Calculated properties

crystal  symmetry  case  experiment  theory  remark  formation energy [eV atom⁻¹]
Al$_2$CuAgSe$_2$Te$_2$  C2  -  -  hybrid DFT (HSE06)  -  -0.63
Ag$_2$GeSTe$_2$  Cmc2$_1$  -  -  MS-B86bl  doubtful: it includes the strain energy of another functional's geometry  -0.06
antiperovskite AlLu$_3$C  Pm$\bar{3}$m  -  -  SevenNet-l3i5 (machine-learned potential)  -  -0.50
TaIr5  Cmmm  -  -  DFT (r2SCAN)  -  -0.46
HfNb2N  P4/nmm  -  -  DFT (r2SCAN)  -  -0.90
AuCuPt$_2$Ba$_4$  R3m  m/n superlattice, m = 2, n = 2  -  DFT (r2SCAN)  -  -0.58
InCu$_6$Ag  P$\bar{6}$m2  -  -  r²SCAN+D3(BJ)  doubtful: it includes the strain energy of another functional's geometry  0.04
CrB-type VB  -  -  formation enthalpy = -33.1 kcal/mol (298 K)  RPA@r²SCAN  -  -0.84
IrGe  P6$_3$/mmc  -  IrGe (Pnma): formation enthalpy = -66.21 kJ/mol, or -0.3431 eV/atom (direct synthesis calorimetry)  DFT (PBEsol)  -  -0.27
CdAs2  I4122  -  formation enthalpy = -17.5 kJ/mol (tetragonal, 298 K)  DFT (LDA)  -  -0.02
Hg$_3$Cd$_3$S$_4$Se$_2$  P1  m/n superlattice, m = 1, n = 1  -  DFT (PBEsol)  -  -0.39
ZnMgC  P4/mmm  m/n superlattice, m = 2, n = 2  -  PET-OMat-S (machine-learned potential)  -  0.45
pyrite IrO$_2$  -  -  IrO2 (P42/mnm): formation enthalpy = -0.8615 eV/atom  DFT (r2SCAN)  -  -0.86
ZnBaSbF  P4/nmm  -  -  hybrid DFT (HSE06)  doubtful: it includes the strain energy of another functional's geometry  -1.95
Ni$_2$PtMn  I$\bar{4}$m2  -  -  RPA@PBEsol  not the ground state; doubtful: it includes the strain energy of another functional's geometry  -0.23
Na$_2$GeO$_3$  Cmc2$_1$  -  -  DFT (r2SCAN)  -  -1.99
RuTa$_3$  Cmcm  -  -  optB86b-vdW  doubtful: it includes the strain energy of another functional's geometry  -0.23
LiAuSe  Cmcm  -  -  WC  doubtful: it includes the strain energy of another functional's geometry  -0.56
Au$_2$Cu$_4$Pd  P$\bar{4}$m2  -  -  WC  doubtful: it includes the strain energy of another functional's geometry  0.04
HfRbCsF$_4$Br$_2$  Cm  m/n superlattice, m = 1, n = 1  -  rSCAN  doubtful: it includes the strain energy of another functional's geometry  -3.11
Cu$_4$Ge$_2$Se$_3$S$_3$  Pmm2  m/n superlattice, m = 2, n = 2  -  DFT (r2SCAN)  -  -0.35
Y4N  C2/c  -  -  DFT (r2SCAN)  -  -0.60
Mg2RuAg  P4/mmm  -  -  PET-OMAD-S (machine-learned potential)  -  -0.03
Nb$_2$S  P4/nmm  -  -  r²SCAN+D3(BJ)  -  -0.83